Simulation summary

vdW-DF-cx run on monoclinic CaMg3Se4 (space group Cm, #8), [010] axis strained uniaxially by -1.2% finished: energy relative to the unstrained cell = 0.443 meV/atom, uniaxial stress, positive in tension = -0.408 GPa
PBEsol run on monoclinic Sn2GeSiO8 (space group C2/m, #12) finished: volume = 10 Å³/atom
HSE06 run on monoclinic BeZn2CdTe4 (space group Pm, #6) finished: calculated smallest direct gap = 2.293 eV
r²SCAN run on monoclinic VP4 (space group C2/c, #15), -2.4% equibiaxial strain in (100) finished: lattice constant a = 5.285 Å, lattice constant b = 10.70 Å, lattice constant c = 5.706 Å, density = 3.827 g/cm³, mean distance to the nearest neighbour = 2.228 Å, shortest distance from P to its first shell of neighbours = 2.200 Å; vs experiment: VP4 (C2/c): a = 5.259, b = 10.997, c = 5.879 Å (structure refinement, on the paper's own axes)
PBEsol+SOC run on trigonal Hf2VS3Se3 (space group P3m1, #156) finished: net moment = 0.1 μB/atom
r²SCAN+D3(BJ) run on Hg4SSe3 (space group P3m1) finished: calculated band gap = 0.0 eV
LDA run on trigonal ZnCd2Se3 (space group P3m1, #156), [0001] axis strained uniaxially by -1% finished: volume = 25 Å³/atom
LDA run on tetragonal CsAgTe (space group P4/nmm, #129) (remark: doubtful: it includes the strain energy of another functional's geometry) finished: energy of formation = -0.6 eV/atom